With r2SCAN+D3(BJ), we obtain for C9H5F3MoO3 in P1 (remark: doubtful: two programs disagree under rVV10) a unit cell dimension a of 6.358 Å. Experiment gives it a = 6.453, b = 6.544, c = 6.785 Å (single crystal, 123 K, single-crystal X-ray diffraction, on the paper's own axes).
Calculations on SnHfS3Te in P3m1 with r2SCAN+rVV10 yield a formation energy from the elements of -1.0 eV/atom.
Calculations on SnCaCl6 in P312 with DFT-r2SCAN yield an average volume per atom of 26 Å³/atom.
Calculations on YbTlF3 in Pm-3m with PBEsol+D3 yield a calculated band gap of 0.0 eV.
With DFT-HSE06, we obtain for ZnPdLa2O6 in R-3 an average volume per atom of 12 Å³/atom.
With DFT-HSE06, we obtain for AgAuZnSiS4 in I-4 a mass density of 5.258 g cm⁻³, an average nearest-neighbour interatomic distance of 2.268 Å, a unit cell dimension a of 5.299 Å, a lattice parameter c of 11.84 Å and an average of the 4 shortest interatomic distances from the S site of 2.397 Å.
With r2SCAN-L, we obtain for NiRb3O2 in P42/mnm (+2.25% uniaxial deformation along [110]) a largest single-site spin moment (m_max) of 0.794 μ_B.
With DFT-PBEsol, we obtain for Au2MnCa in Fm-3m (remark: without LO-TO splitting) an ω_max(Γ) of 233 cm⁻¹.
Calculations on NiCa3N3 in Cmcm with PBEsol+DMFT yield a largest long-lived d-shell local moment in the paramagnetic state of 0.319 μ_B, a largest instantaneous d-electron local moment of 1.059 μ_B and a quasi-particle mass in units of the bare band mass of 1.439.
Calculations on Y4STe5 in C2/m with BEEF-vdW (remark: doubtful: it includes the strain energy of another functional's geometry) yield a formation energy from the elements of -1.4 eV/atom.
Calculations on AgC6F5 in Cmcm (+1.12% [001]/[100] shear strain) with GW (G0W0 from r2SCAN) yield a calculated band gap of 5.0 eV.
Calculations on rock salt HgO (4 GPa) with DFT-r2SCAN yield a calculated band gap of 0.0 eV. When HgO (montroydite, Pnma) at ambient pressure is measured, the band gap is 1.9 eV.
With optB86b-vdW, we obtain for Cu2MnGeS4 in I-42m a calculated band gap of 0.3 eV. In the lab, Cu2MnGeS4 (Pmn21) shows a band gap of 1.9 eV.
With DFT-r2SCAN, we obtain for TaHfO4 in P-421m a DOS near EF (about ±0.4 eV) of 0.501 states/eV per atom.
Calculations on Mg2Pt9Ru in P4/mmm with DFT-r2SCAN yield a mass density of 17.51 g cm⁻³, an average nearest-neighbour interatomic distance of 2.753 Å, a unit cell dimension a of 3.914 Å, a lattice parameter c of 11.79 Å and an average of the 12 shortest interatomic distances from the Ru site of 2.754 Å.
Calculations on Ag2PdSe in Cmcm (ε_biax = -1.5% in the (001) plane) with PET-OMAD-S (machine-learned potential) yield an average volume per atom of 17 Å³/atom.